Zn (zinc) (space group C2/m) by DFT (PBEsol) => volume 14.2 Å³ per atom; vs expt.: Zn (P63/mmc): volume 15.21 Å³/atom (diffraction)
BiSb3O8 (space group C2) by PET-OMAD-S (machine-learned potential) => volume 12.9 Å³ per atom
SrSe<sub>2</sub> (space group C2/c) by r2SCAN meta-GGA => volume 29.5 Å³ per atom
CsAgS (space group P4/nmm) by DFT (PBEsol) => volume 26.5 Å³ per atom
K3NbO4 (space group Imm2) by SCAN+rVV10 => volume 21.4 Å³ per atom
Cs<sub>2</sub>KRbAg<sub>2</sub>P<sub>2</sub> (space group Pm) by SevenNet-l3i5 (machine-learned potential) => volume 34.1 Å³ per atom
ZrNbZn<sub>6</sub> (space group P4/mmm) by HSE06 hybrid DFT => volume 16.0 Å³ per atom
SiP (silicon phosphide) (space group P-3m1) by r²SCAN+rVV10 => volume 20.7 Å³ per atom; vs expt.: SiP (Cmc21): volume 20.64 Å³/atom (293 K, diffraction)